We ran PBE on AlB2-type U₂Ti and found that its atomic volume is 19 Å³ per atom.

When Li₂CrF₆ (P4₂/mnm, #136) is calculated with r²SCAN+rVV10, the atomic volume is 10 Å³ per atom. In experiments on Li2CrF6 (P21/c), the volume is 10.38 Å³/atom (diffraction).